First-principles data

Crystal; Space group; System; Theory; Volume [Å³ per atom]; expt.
RhNiAl2 intermetallic; P4/mmm; uniaxial strain ε = -1.2% along [001]; MACE-MPA-0 (machine-learned potential); 12.8; -
TaNbAsP; Imm2; +1% biaxial strain in the (100) plane; SevenNet-0 (machine-learned potential); 17.2; -
Heusler ZnCo2Ge; -; external pressure of 8 GPa; GGA-PBEsol; 10.9; -
MnP-type IrSi; -; -; PET-MAD-S 1.6 (machine-learned potential); 14.4; volume 13.99 Å³/atom (diffraction)
W2Mo5 intermetallic; C2/m; uniaxial strain ε = -1% along [001]; GGA-PBEsol; 15.4; -
InAlO3; Cm; -; GGA-PBEsol; 11.1; -
RuCu intermetallic; Cmmm; -; PET-OMat-S (machine-learned potential); 13.3; -
Pb2SnSeTe2; Cm; biaxially strained by -0.75% in the (100) plane; r²SCAN; 32.4; -
ordered Ta0.5Nb0.5N; Imm2; -; MACE-MPA-0+D3(BJ) (machine-learned potential); 10.7; -
wurtzite GaN; -; biaxially strained by +0.75% in the (0001) plane; r²SCAN; 11.8; unstrained GaN (P63mc): volume 11.52 Å³/atom (diffraction)
BiSbTe3; Cc; -; GGA-PBE; 35.7; -
gallium antimonide (GaSb); Pa-3; external pressure of 2 GPa; r²SCAN; 25.6; -
ordered Mg0.75Cd0.25F2; Amm2; -; GGA-PBE; 12.7; -
calcium magnesium tantalum nitride (CaMgTa2N4); I-4m2; biaxially strained by -2.25% in the (001) plane; GGA-PBE; 10.8; -
tetragonal MoO2; -; relaxed from rutile at 5 GPa; PET-OMat-S (machine-learned potential); 11.7; MoO2 (P42/mnm) at ambient pressure: volume 11.02 Å³/atom (diffraction)
Al2NP; R3m; -; GGA-PBEsol; 14.9; -